Simulation summary

When Rb5GdMo4O16 [P2/m, #10] is calculated with r²SCAN+U (remark: the magnetic order is undecided), the net magnetization is 0.3 Bohr magnetons per atom. When a (102) slab of Y2BiO2 [I4/mmm, #139] is calculated with r²SCAN+rVV10, the E_vac − E_F is 3.7 eV. We ran r²SCAN on the (112) surface of Sc2NiAl8 [P4/mmm] (no spin) and found that its surface energy γ is 1.5 J m⁻². We ran r²SCAN+rVV10 on HfSnO3 [R-3, #148] and found that its bulk elastic modulus is 41 GPa. When BaAg4Ga2 [Cmmm, #65] is calculated with r²SCAN, the E_form is -0.2 eV per atom. We ran r²SCAN+rVV10 on Ag2Al2SeS3 [C2, #5] and found that its bulk elastic modulus is 69 GPa. We ran r²SCAN on MgPd8Zn2 [C2/m] and found that its E_form is -0.4 eV per atom. When the (001) surface of Mg2HgZn2Se5 [I-4m2] is calculated with r²SCAN+rVV10, the surface energy γ is 0.3 J m⁻². We ran r²SCAN on a (10-10) slab of CaZn5 [P6/mmm, #191] (remark: on the CaZn side of (10−10), C next to Zn, H to Ca and Zn) and found that its dissociative chemisorption energy of CH4 with fragments on neighbouring sites at the r²SCAN level is -0.12 eV. We ran the study of a defect (r²SCAN, against HSE06's band edges) on a Pt-on-Y substitution (Pt_{Y}) in orthorhombic yttrium fluoride [Pnma, #62] and found that its formation energy of the defect with the Fermi level at mid-gap, under growth conditions that favour it is 1.31 eV. When NaSbO2 [Pbca] is calculated with r²SCAN, the ρ is 4.00 g/cc, the energy above the convex hull of competing phases is 5 meV atom⁻¹ and the cohesive energy (E_coh) is 3.95 eV per atom. We ran r²SCAN+rVV10 on Sc2Hf3Ge4 [P21/c] and found that its elongation of the Wulff shape is 1.03, its flatness of the Wulff construction is 1.08, its percentage of total facet area from the dominant form in the equilibrium morphology is 16.8 %, its average surface energy γ_avg of the Wulff particle is 1.86 J m⁻², its E_f of a 5 nm nanoparticle is -0.583 eV per atom and its sphericity of the equilibrium crystal shape is 0.96. We ran r²SCAN on Sr2Pd12Si7 [P-6, #174] and found that its cell volume per atom is 16 Å3/atom. We ran r²SCAN on Sr4PtO6 [R-3c] and found that its cell volume per atom is 15 Å3/atom. In experiments on it, the volume is 14.81 Å³/atom (diffraction). When K2Sr3Br8 [C2] is calculated with r²SCAN, the E_form is -2.3 eV per atom. We ran r²SCAN+rVV10 on Hg3BeSe4 [I-42m, #121] and found that its ρ is 7.58 g/cc, its energy above the convex hull of competing phases is 38 meV atom⁻¹ and its cohesive energy (E_coh) is 2.49 eV per atom. When a (101) slab of Tl2ErCl5 [Pnma, #62] is calculated with r²SCAN+rVV10, the surface energy γ is 0.3 J m⁻². We ran r²SCAN+U on inverse spinel magnesium ferrite [Imma, #74] and found that its E_form is -2.1 eV per atom. In experiments on MgFe2O4 (magnesioferrite, cubic, Fd-3m), the formation enthalpy is -1430 kJ/mol (298 K). When (SF6)7(TeF6) [Im-3m, #229] is calculated with rev-vdW-DF2, the net magnetization is 0.0 Bohr magnetons per atom. We ran r²SCAN on a neutral Be vacancy in BeSnP2 [I-42d] (Be-rich) and found that its E_f is 3.6 eV. We ran r²SCAN on a (201) slab of Cu8Mg4Ge4Te15S [Cm, #8] (remark: may be polar) and found that its surface energy γ is 0.4 J m⁻². We ran a hydrogen-like model (on r²SCAN's band mass) on an interstitial F atom (F_{i}) in MgTa2N3 [P6_3/mcm, #193] (remark: a hydrogen-like estimate) and found that its donor transition level below the conduction band minimum is 0.00 eV and its ionization energy of the deepest defect level, measured from the nearer band edge is 0.00 eV. We ran r²SCAN+rVV10 on SrSiF6 (strontium hexafluorosilicate) [R-3m, #166] and found that its net magnetization is 0.0 Bohr magnetons per atom. We ran r²SCAN+rVV10 on BiNiSe [P2_13, #198] and found that its E_form is -0.3 eV per atom.